r²SCAN+D3(BJ)-ATM predicts that TiIrMgAl [F-43m] (on the lattice of TiIrZnAl) has a theoretical smallest direct gap of 1.583 eV.
HSE06 predicts that GePb5Sn2 [P3m1] has a bulk modulus of 35 GPa.
PBEsol0 predicts that NO4Rb2Tl [Imm2] has a theoretical smallest direct gap of 5.169 eV.
r²SCAN gives GeIn2Pd3 [P6/mmm] a density of states within about 0.2 eV of the Fermi level of 0.516 states/eV per atom.
PBEsol gives CuAu-ordered copper indium sulfide [P-4m2] a volume of 21 Å³ per atom. As measured, CuInS2 (I-42d) has a volume of 21.20 Å³/atom (diffraction).
N12-SX predicts that ordered Ti0.25Zr0.75 [P4/mmm] (with the lattice vectors of TiTa3) has a density of states within about 0.2 eV of the Fermi level of 1.067 states/eV per atom and a mean Fermi velocity of 4.866 10⁵ m/s.
PET-MAD-S 1.6 (machine-learned potential) predicts that Mg2Cu3Sb [P-3m1] has a lowest optical phonon at the zone centre (negative if imaginary) of 56.58 cm⁻¹.
HSE12s gives ordered Hf0.5Zr0.5PdCuAl [P-4m2] a theoretical band gap of 0.0 eV.
r²SCAN gives ZnAlBO4 [I-4] (at 8 GPa) a volume of 10 Å³ per atom.
r²SCAN gives Li2NaNbSe4 [I-42m] (remark: doubtful: it relaxed to a cell whose proportions differ from the given one's by over 8%; without LO-TO splitting) a top optical phonon of 349 cm⁻¹.
r²SCAN gives ScPdGa [P-6m2] a density of 7.047 g/cm³, a mean distance to the nearest neighbour of 2.671 Å, a lattice constant a of 4.365 Å, a lattice constant c of 3.158 Å and a mean distance from the Pd site to its 3 nearest neighbours of 2.520 Å.
r²SCAN predicts that ordered Mg0.5Zn0.5Se0.5S0.5 [P1] has a lattice constant a of 3.848 Å, a lattice constant b of 6.233 Å, a lattice constant c of 7.643 Å, a density of 3.747 g/cm³, a mean distance to the nearest neighbour of 2.402 Å and a shortest distance from S to its first shell of neighbours of 2.316 Å.
r²SCAN+rVV10 predicts that PtPdSe4 [P21/c] (+4.5% biaxial strain in the (001) plane) has a longest distance from Pd to its first shell of neighbours of 2.527 Å and a strain normal to the (001) plane of -9.165 %.
LDA gives L12 AgPt3 (biaxial ε_∥ = +1.6%, (001) plane) a theoretical band gap of 0.0 eV.
r²SCAN+rVV10 predicts that B2GeO6Zn [R-3] has a mean electron mass of 0.61 electron masses.
vdW-DF predicts that Ba2BiO6Sb [R-3] has an energy of formation of -2.2 eV per atom.
AM05+U gives AgAl2CuS4 [I-4] a theoretical band gap of 2.1 eV.
MS-PBEl gives ordered Hf0.8Zr0.2SSe [P3m1] a hole mass (harmonic mean over directions) of 0.274 m_e.
PBEsol gives BaCl6Na2Sn [R3] (with the lattice vectors of Na2SrSnCl6) (remark: without LO-TO splitting) a top optical phonon of 217 cm⁻¹.
r²SCAN predicts that Al3P2As [C222] has a hole mass (harmonic mean over directions) of 0.330 m_e.
HSE12s gives RbNaI2O6 [Pm] a theoretical smallest direct gap of 4.247 eV and a hole mass (harmonic mean over directions) of 0.611 m_e.
rVV10 predicts that InS3Si [P-31m] has a hole mass (harmonic mean over directions) of 1.294 m_e, a shear modulus (Hill average) of 18.28 GPa, a Young's modulus (Hill average) of 46.90 GPa, an elastic constant C11 of 112.3 GPa and an elastic constant C12 of 36.25 GPa.
HSE06 predicts that CN2Nb2Ti [Cm] has a density of states within about 0.2 eV of the Fermi level of 0.332 states/eV per atom.
rev-vdW-DF2 predicts that B3 beryllium sulfide has an energy of formation of -1.2 eV per atom. Measurements on it find a formation enthalpy of -238 kJ/mol (298 K).